Within r2SCAN meta-GGA, rhombohedral Sc$_3$N (R$\bar{3}$c, rhombohedral) (biaxial ε$_∥$ = -1%, (10$\bar{1}$0) plane) is found to have a DOS within ~0.2 eV of E$_F$ of 1.139 states/eV per atom, an elastic strain energy of 2.238 meV atom⁻¹ and an average in-plane stress (σ$_{xx}$ + σ$_{yy}$)/2 (tensile > 0) of -1.889 GPa.

tetragonal Rh$_2$CoPb (I4/mmm, tetragonal) (+1.5% [001]/[100] shear strain) was studied in DFT (PBEsol), where its DOS within ~0.2 eV of E$_F$ equals 1.104 states/eV per atom, its mean carrier speed at the Fermi energy equals 2.516 10⁵ m/s, its spin polarization near the Fermi level equals -54.75 %, its highest spin moment of any atom equals 1.757 μ_B, its elastic strain energy equals 0.923 meV atom⁻¹ and its shear stress equals 1.315 GPa.

monoclinic Ca$_2$N$_2$S (C2/c, monoclinic) (under 8 GPa pressure) was studied in r2SCAN meta-GGA, where its DOS within ~0.2 eV of E$_F$ equals 0.540 states/eV per atom.

Within HSE06 hybrid DFT, orthorhombic AuIn (Pnma, orthorhombic) (+2.4% uniaxial deformation along [100]) is found to have a DOS within ~0.2 eV of E$_F$ of 0.251 states/eV per atom and a uniaxial normal stress (compression negative) of 0.613 GPa.

Within AM05, monoclinic Ta$_3$Zr$_2$Fe$_2$ (C2/m, monoclinic) is found to have a DOS within ~0.2 eV of E$_F$ of 0.912 states/eV per atom.

rhombohedral TiMoN$_2$ (R$\bar{3}$m, rhombohedral) was studied in r2SCAN meta-GGA, where its DOS within ~0.2 eV of E$_F$ equals 0.517 states/eV per atom and its mean carrier speed at the Fermi energy equals 5.362 10⁵ m/s.

Within GFN1-xTB (tight binding), orthorhombic TaSi$_3$C$_4$ (Amm2, orthorhombic) is found to have a DOS within ~0.2 eV of E$_F$ of 0.524 states/eV per atom.

Within DFT (PBEsol), tetragonal Ti$_3$Pd$_5$ (P4/mmm, tetragonal) is found to have a DOS within ~0.2 eV of E$_F$ of 0.669 states/eV per atom, a Hill shear modulus of 44.55 GPa, a Young's modulus (Voigt–Reuss–Hill average) of 123.7 GPa, a C$_{11}$ of 211.0 GPa, a C$_{12}$ of 197.4 GPa and a C$_{13}$ of 135.7 GPa.

In3BAs4 (R-3m) (at 6 GPa) was studied in SOGGA, where its DOS within ~0.2 eV of E$_F$ equals 0.401 states/eV per atom.

Within DFT (PBEsol), rhombohedral Mg$_4$Rh$_2$PtAu (R$\bar{3}$m, rhombohedral) (biaxial ε$_∥$ = -1%, (0001) plane) is found to have a DOS within ~0.2 eV of E$_F$ of 0.171 states/eV per atom, an elastic strain energy of 2.750 meV atom⁻¹ and an average in-plane stress (σ$_{xx}$ + σ$_{yy}$)/2 (tensile > 0) of -2.866 GPa.

tetragonal CuV$_2$Si$_2$ (P4/mbm, tetragonal) was studied in PBEsol+SOC, where its DOS within ~0.2 eV of E$_F$ equals 1.083 states/eV per atom.

Within WC, trigonal Au$_5$In$_2$Sb$_2$ (P$\bar{3}$m1, trigonal) (remark: doubtful) is found to have a DOS within ~0.2 eV of E$_F$ of 0.392 states/eV per atom.

Au2SnSb2 (R-3m) (-1.5% biaxial strain in the (0001) plane) was studied in DFT-LDA, where its DOS within ~0.2 eV of E$_F$ equals 0.465 states/eV per atom and its average in-plane stress (σ$_{xx}$ + σ$_{yy}$)/2 (tensile > 0) equals -0.793 GPa.

Within DFT (PBEsol), hexagonal Hf$_6$SnBi$_2$ (P$\bar{6}$2m, hexagonal) (+3% axial strain along [0001] at fixed cross-section) is found to have a DOS within ~0.2 eV of E$_F$ of 0.396 states/eV per atom, an elastic strain energy of 9.277 meV atom⁻¹ and a uniaxial normal stress (compression negative) of 4.347 GPa.

Within r2SCAN meta-GGA, cubic Co (Fm$\bar{3}$m, cubic) is found to have a DOS within ~0.2 eV of E$_F$ of 0.683 states/eV per atom, a mean carrier speed at the Fermi energy of 5.390 10⁵ m/s, a spin polarization near the Fermi level of -65.35 % and a highest spin moment of any atom of 1.988 μ_B. As measured, Co (cubic close-packed (fcc), nanocrystalline, Fm-3m) has an ordered moment of 1.8 μB (film, 21.6 nm, for Co, 300 K, SQUID magnetometry).

Ba2IrPdO6 (Fm-3m) was studied in PBEsol+SOC, where its DOS within ~0.2 eV of E$_F$ equals 0.808 states/eV per atom.

monoclinic CoV$_2$S$_6$ (C2/m, monoclinic) was studied in MS-PBEl, where its DOS within ~0.2 eV of E$_F$ equals 0.601 states/eV per atom.

Within DFT (PBEsol), trigonal VTa$_2$TiN$_4$ (P3m1, trigonal) is found to have a DOS within ~0.2 eV of E$_F$ of 0.413 states/eV per atom.

Within r2SCAN+rVV10, tetragonal V$_3$Ta$_5$ (P4/mmm, tetragonal) is found to have a DOS within ~0.2 eV of E$_F$ of 1.558 states/eV per atom.

trigonal InAlB$_2$P$_4$ (P3m1, trigonal) (biaxial ε$_∥$ = -1.5%, (0001) plane) was studied in SCAN+rVV10, where its DOS within ~0.2 eV of E$_F$ equals 0.117 states/eV per atom, its elastic strain energy equals 5.675 meV atom⁻¹ and its average in-plane stress (σ$_{xx}$ + σ$_{yy}$)/2 (tensile > 0) equals -3.430 GPa.

TaW2S6 (Cm) was studied in rev-vdW-DF2, where its DOS within ~0.2 eV of E$_F$ equals 0.325 states/eV per atom.

Within DFT (PBEsol), orthorhombic Ba$_2$CuO$_3$ (Immm, orthorhombic) (biaxial ε$_∥$ = -2.4%, (001) plane) is found to have a DOS within ~0.2 eV of E$_F$ of 0.119 states/eV per atom, an elastic strain energy of 10.68 meV atom⁻¹ and an average in-plane stress (σ$_{xx}$ + σ$_{yy}$)/2 (tensile > 0) of -4.313 GPa.

Within r2SCAN+rVV10, C15 ScNi$_2$ is found to have a DOS within ~0.2 eV of E$_F$ of 0.682 states/eV per atom.

tetragonal Cr$_4$Al$_3$ (I4/mmm, tetragonal) (biaxial ε$_∥$ = +1.6%, (001) plane) was studied in r2SCAN meta-GGA (remark: doubtful), where its DOS within ~0.2 eV of E$_F$ equals 0.271 states/eV per atom, its spin polarization near the Fermi level equals 75.95 %, its highest spin moment of any atom equals 2.630 μ_B, its elastic strain energy equals 5.610 meV atom⁻¹ and its average in-plane stress (σ$_{xx}$ + σ$_{yy}$)/2 (tensile > 0) equals 4.000 GPa.